{"formula": "cubic V2WTa", "sg": "Fm-3m", "xc": "PET-OMat-S (machine-learned potential)", "bulk modulus [GPa]": 201}
{"formula": "hexagonal TaNbCo6", "sg": "P-6m2", "case": "[0001] axis strained by +2.4%, remaining dimensions unchanged", "xc": "DFT-PBEsol", "average nearest-neighbour interatomic distance [Å]": 2.452, "d_min(Ta–first shell) [Å]": 2.550, "first-shell Ta bond distance (max.) [Å]": 2.605}
{"formula": "trigonal MgCdTe2", "sg": "P3m1", "case": "P = 2 GPa", "xc": "optB88-vdW", "calculated min. direct gap [eV]": 1.458}
{"formula": "Zr3GeO8", "sg": "Cmmm", "xc": "rigid-ion Morse (force field)", "G_VRH [GPa]": 126.6, "VRH Young's modulus [GPa]": 327.7, "Poisson's ratio from the Hill-averaged bulk and shear moduli": 0.294, "polycrystalline longitudinal elastic wave velocity vl [km s⁻¹]": 8.872, "aggregate shear-wave velocity VS [km s⁻¹]": 4.791, "Debye temperature from elastic wave velocities [K]": 697.4}
{"formula": "NaLiTi4O8", "sg": "F-43m", "xc": "DFT-PBE", "D(E) averaged from about 0.4 eV below to about 0.4 eV above EF [states/eV per atom]": 0.350, "spin polarization around the Fermi energy [%]": 5.51, "largest atomic spin magnetic moment [μB]": 0.076}
{"formula": "monoclinic SnGe2SiO8", "sg": "C2/m", "xc": "r²SCAN+D3(BJ)", "conduction-band effective mass [m0]": 0.30}
{"formula": "Ag3Bi2SbTe6", "sg": "P-3m1", "xc": "SevenNet-l3i5 (machine-learned potential)", "mean atomic volume [A^3/atom]": 30}
{"formula": "monoclinic Mn4HgO8", "sg": "C2/m", "case": "lattice parameters set to Mn4ZnO8 values", "xc": "revPBE", "remark": "doubtful", "D(E) averaged from about 0.4 eV below to about 0.4 eV above EF [states/eV per atom]": 0.358, "spin polarization around the Fermi energy [%]": 34.59}
{"formula": "fcc molybdenum", "xc": "DFT-PBE", "D(E) averaged from about 0.2 eV below to about 0.2 eV above EF [states/eV per atom]": 1.332, "avg. Fermi velocity vF [10⁵ m/s]": 5.202, "E − E_bcc [meV atom⁻¹]": 414.8}
{"formula": "monoclinic YLaSi2O7", "sg": "C2", "xc": "MACE-MPA-0 (machine-learned potential)", "lowest zone-centre optic mode frequency (negative when imaginary) [cm⁻¹]": 69.75}
{"formula": "Ta2Ga3", "sg": "P4/m", "xc": "BLYP", "formation energy [eV/atom]": 0.0}
{"formula": "monoclinic HfTa3Si4", "sg": "Pm", "xc": "DFT (LDA)", "formation energy [eV/atom]": -0.6}
{"formula": "tetragonal YPd3Ge", "sg": "P4mm", "xc": "PET-MAD-S 1.6 (machine-learned potential)", "bulk modulus [GPa]": 116}
{"formula": "rhombohedral MnHfO3", "sg": "R-3", "xc": "SevenNet-l3i5 (machine-learned potential)", "G_VRH [GPa]": 50.53, "VRH Young's modulus [GPa]": 135.7, "Poisson's ratio from the Hill-averaged bulk and shear moduli": 0.343, "polycrystalline longitudinal elastic wave velocity vl [km s⁻¹]": 5.309, "aggregate shear-wave velocity VS [km s⁻¹]": 2.597, "Debye temperature from elastic wave velocities [K]": 374.5}
{"formula": "tetragonal NbTaC2", "sg": "P4/mmm", "xc": "optB88-vdW", "elastic tensor component C13 [GPa]": 107.1, "elastic tensor component C33 [GPa]": 734.3, "elastic tensor component C44 [GPa]": 183.9}
{"formula": "rhombohedral Sr2LaRuO6", "sg": "R-3", "xc": "DFT-PBEsol", "remark": "not the ground state", "G_VRH [GPa]": 41.33, "VRH Young's modulus [GPa]": 111.8, "elastic tensor component C11 [GPa]": 217.0, "elastic tensor component C12 [GPa]": 110.0, "elastic tensor component C13 [GPa]": 79.82, "elastic tensor component C33 [GPa]": 179.5}
{"formula": "cubic CoAl3", "sg": "Pm-3m", "xc": "EAM (force field)", "mean atomic volume [A^3/atom]": 14}
{"formula": "rhombohedral Fe3SeO6", "sg": "R3", "case": "lattice parameters set to Fe3SO6 values", "xc": "DFT-PBEsol", "remark": "doubtful: the average over energy may be far from the value at the Fermi level itself, and can even change the other way", "D(E) averaged from about 0.2 eV below to about 0.2 eV above EF [states/eV per atom]": 0.826, "spin polarization around the Fermi energy [%]": -42.18}
{"formula": "rhombohedral GaAlP2", "sg": "R3m", "xc": "DFT-PBE", "hole conductivity effective mass (directional harmonic mean) [m0]": 0.296}
{"formula": "Mo3S4Se2", "case": "nanosheet, biaxially strained in plane by +0.5%", "xc": "HSE06@PBE", "remark": "doubtful", "IP [eV]": 6.1}
{"formula": "MgZnO2", "sg": "P4/mmm", "case": "-4.5% uniaxial strain along [100], other dimensions held", "xc": "HSE06@PBE", "calculated min. direct gap [eV]": 4.815, "measured": "MgZnO2 (alloy, P63mc): band gap = 4.5 eV (film)"}
{"formula": "rhombohedral Cd2Zn2S3Se", "sg": "R3m", "xc": "DFT-PBEsol", "formation energy [eV/atom]": -0.6}
{"formula": "tetragonal CeRuPO", "sg": "P4/nmm", "case": "P = 10 GPa", "xc": "DFT (LDA)", "largest atomic spin magnetic moment [μB]": 0.270}
{"formula": "monoclinic Cu7Zn", "sg": "P2/m", "xc": "AM05", "formation energy [eV/atom]": 0.0}
{"formula": "orthorhombic WMoC2", "sg": "Pmm2", "case": "strained +1.12% in shear between [100] and [010]", "xc": "DFT-PBEsol", "average nearest-neighbour interatomic distance [Å]": 2.177, "d_min(Mo–first shell) [Å]": 2.178, "first-shell Mo bond distance (max.) [Å]": 2.199}
{"formula": "trigonal Sn3Si5", "sg": "P3m1", "xc": "PET-MAD-S 1.6 (machine-learned potential)", "elastic tensor component C44 [GPa]": 28.91}
{"formula": "trigonal C3Si", "sg": "P3m1", "xc": "PET-MAD-S 1.6 (machine-learned potential)", "mean atomic volume [A^3/atom]": 8}
{"formula": "tetragonal magnesium fluoride", "xc": "PBEsol+D3(BJ)", "mean atomic volume [A^3/atom]": 11, "measured": "volume = 10.73 Å³/atom (diffraction)"}
{"formula": "α-quartz silicon dioxide", "sg": "P3_121", "case": "biaxially strained by +1% in the (11-20) plane", "xc": "DFT-PBE", "unit-cell parameter a [Å]": 5.054, "cell length c [Å]": 5.562, "density [g/cc]": 2.447, "average nearest-neighbour interatomic distance [Å]": 1.624, "d_min(O–first shell) [Å]": 1.624, "first-shell O bond distance (max.) [Å]": 1.627, "measured": "unstrained SiO2 (quartz, P3121): a = 4.9, c = 5.4 Å (single crystal); unstrained SiO2 (β-quartz (low-temperature, trigonal), P3121): density = 2.651 g/cm³ (single crystal, 293 K)"}
{"formula": "B8N7Sb", "sg": "Fmm2", "xc": "PBE0@PBE", "calculated band gap [eV]": 2.3}
{"formula": "cubic Li5Ta4O8", "sg": "F-43m", "xc": "SevenNet-l3i5 (machine-learned potential)", "remark": "without LO-TO splitting", "ω_max(Γ) [cm⁻¹]": 704}
{"formula": "tetragonal NbMo3", "sg": "P4/mmm", "xc": "SevenNet-0 (machine-learned potential)", "G_VRH [GPa]": 39.03, "VRH Young's modulus [GPa]": 111.0, "elastic tensor component C11 [GPa]": 286.4, "elastic tensor component C12 [GPa]": 226.6, "elastic tensor component C13 [GPa]": 208.8, "elastic tensor component C33 [GPa]": 289.1}